Calculated properties

1. zinc indium sulfide (Zn2In2S5) (space group No. 160): r2SCAN+rVV10 V/N 21.8 Å^3/atom [observed: volume 22.00 Å³/atom (diffraction)]
2. rubidium copper fluoride (RbCuF4) (space group No. 63): DFT (r2SCAN) maximum atomic magnetic moment μ_max 1.09 μB, magnetisation μ0M 0.00 T, E(lowest non-FM order) − E(FM) -185 meV per magnetic atom
3. NHS2F6 (space group No. 1): rev-vdW-DF2 V/N 14.8 Å^3/atom
4. intermetallic Ti2FeBe (space group No. 225): DFT (PBE) maximum atomic magnetic moment μ_max 0.31 μB, magnetisation μ0M 0.03 T, absolute value of the spin polarization at EF 4 %, E(lowest non-FM order) − E(FM) 3.3 meV per magnetic atom
5. Li5Fe2N4 (space group I222): DFT (r2SCAN) maximum atomic magnetic moment μ_max 2.91 μB, magnetisation μ0M 0.00 T
6. Li2CrO3 (space group R3m): r2SCAN+U net magnetic moment μ 0.00 μB per atom
7. titanium vanadium oxide (Ti4VO5) (space group No. 12), spin-unpolarized: DFT (r2SCAN) theoretical density 5.11 g/cc, atomisation energy per atom 6.41 eV/atom, total DOS at the Fermi energy 0.36 per eV per atom
8. rubidium bismuth cadmium telluride (RbBiCdTe3) (space group No. 63): hybrid DFT (HSE06) theoretical bandgap energy 1.27 eV
9. Fe3Co3Si2 (space group Pn-3m): r2SCAN+rVV10 net magnetic moment μ 1.38 μB per atom [observed: Fe1.5Co1.5Si (alloy, Fm-3m): saturation moment per atom 1.405 μB (1.8 K, SQUID magnetometry)]
10. beta-Ag2Te (space group P21/c): r2SCAN+rVV10 compression modulus 38 GPa [observed: bulk modulus 66.48 GPa (monoclinic beta-Ag2Te, powder, 300 K, high-pressure XRD)]
11. intermetallic MgMn (space group No. 221): DFT (r2SCAN) theoretical density 3.70 g/cc, E_hull (compound itself excluded from the hull) 100 meV/atom, atomisation energy per atom 2.38 eV/atom, total DOS at the Fermi energy 0.30 per eV per atom
12. AlSbO4 (space group No. 18): DFT (PBE) formation energy from the elements -2.00 eV/atom
13. RbWTe3 (space group P63/mmc): DFT (r2SCAN) theoretical density 6.31 g/cc, E_hull (compound itself excluded from the hull) 176 meV/atom, atomisation energy per atom 3.43 eV/atom, total DOS at the Fermi energy 0.57 per eV per atom
14. magnesium manganese hydride (Mg2MnH7) (space group No. 42): DFT (PBE) formation energy from the elements -0.18 eV/atom
15. MnO2H (space group No. 1): r2SCAN+U+rVV10 formation energy from the elements -1.66 eV/atom [observed: MnO2H (monoclinic, P21/c): formation enthalpy -577 kJ/mol (298 K)]
16. CaMn4O8 (space group P-1): r2SCAN+U+rVV10 V/N 12.5 Å^3/atom